Computed values

* calcite-type InBO3 (R-3c): first-order quasi-harmonic phonons in HSE06 (with r²SCAN's k-mesh correction) volume at 300 K with vibrations by HSE06 10.58 Å³ per atom, share of the positive part of the expansion at 300 K that modes with a negative Grüneisen parameter cancel, by HSE06 1 %, thermal expansion along a at 300 K by HSE06 1.5 10⁻⁶/K, thermal expansion along b at 300 K by HSE06 1.5 10⁻⁶/K, thermal expansion along c at 300 K by HSE06 12.2 10⁻⁶/K, lowest thermal expansion in any direction at 300 K by HSE06 1.5 10⁻⁶/K [observed: volume 10.36 Å³/atom (296 K, diffraction)]